Simulation summary

CaWO4 (I41/a), on the r2SCAN structure by G0W0@r2SCAN -> calculated band gap 6.6 eV
D022 TiAl3 (I4/mmm) by PET-OMATPES (a learned potential that was trained on r2SCAN), at its own relaxed structure and not DFT's -> E_form -0.4 eV atom⁻¹; vs observed: formation enthalpy -34 kcal/mol
cubic silicon diarsenide by PBEsol -> E_form 0.0 eV atom⁻¹; vs observed: SiAs2 (Pbam): formation enthalpy -11.1 kJ/mol (298 K, direct synthesis drop calorimetry)
marcasite-type FeSe2 (Pnnm) by HSE06+D3 -> cell length a 4.692 Å, b-axis lattice constant 5.698 Å, c lattice constant 3.552 Å; vs observed: a = 4.783, b = 5.777, c = 3.579 Å (50 K, diffraction, on the paper's own axes)
Sr2YbNbO6 (P21/c) by r2SCAN+rVV10 -> cell volume per atom 14 Å³ per atom; vs observed: volume 13.83 Å³/atom (295 K, diffraction)
alpha-diarsenic tritelluride (C2/m, monoclinic) by revPBE (remark: it relaxed far from the starting structure) -> cell volume per atom 46 Å³ per atom; vs observed: volume 28.35 Å³/atom (300 K, diffraction)
Sr2Bi2O5 (Pnma, orthorhombic) by optB86b-vdW -> cell length a 14.289 Å, b-axis lattice constant 6.199 Å, c lattice constant 7.648 Å; vs observed: a = 14.307 Å (powder XRD, on the paper's own axes)
beta-uranic oxide (P2_1, monoclinic) by r2SCAN0 -> cell volume per atom 15 Å³ per atom; vs observed: UO3 (Pm-3m): volume 18.06 Å³/atom (diffraction)
Ca3Cr2Si3O12 (Ia-3d) by r2SCANh -> calculated Eg (direct) 4.82 eV
LaCuOTe (lanthanum copper oxytelluride) (P4/nmm, tetragonal) by optB86b-vdW -> cell length a 4.167 Å, c lattice constant 9.255 Å; vs observed: a = 4.181, c = 9.342 Å (Rietveld refinement of powder diffraction)
PdSe (palladium monoselenide) (P4_2/mbc, tetragonal) by HSE06+D3 -> calculated band gap 1.0 eV; vs observed: PdSe (P42/m): band gap 0.2 eV (thermal gap)
rock-salt europium monoselenide by vdW-DF2 -> magnetic moment 3.5 μB/atom; vs observed: saturation moment per atom 3.35 μB (NaCl type, 0 K, ferromagnetic state in applied field)
diamond cubic Si (Fd-3m) by PBE0 -> Debye temperature 661 K; vs observed: Debye temperature 658 K (value at 0 K)
vanadium aluminium carbide MAX phase by r2SCAN -> speed of sound for longitudinal waves 8.65 km s⁻¹, Debye temperature 762 K; vs observed: longitudinal speed of sound 7.989 km/s (polycrystal, ultrasonic speeds of sound), Debye temperature 696 K (211 MAX phase, from elastic constants)
ferrous aluminate spinel by HSE06 -> isotropic modulus of rigidity 86.7 GPa, Young's modulus (isotropic average) 228 GPa, isotropic Poisson's ratio 0.316, second-order elastic constant C11 274 GPa, second-order elastic constant C12 173 GPa, second-order elastic constant C13 173 GPa; vs observed: shear modulus 84.5 GPa (single crystal, MHz ultrasonics), Poisson's ratio 0.324 (spinel, 298 K, Hill average from single-crystal constants, ultrasonic pulse), C11 266 GPa (single crystal, MHz ultrasonics), C12 182.5 GPa (hercynite, spinel, single crystal, 298 K)
hcp elemental terbium (P6_3/mmc, hexagonal) by RPBE -> cell volume per atom 34 Å³ per atom; vs observed: volume 32.13 Å³/atom (diffraction)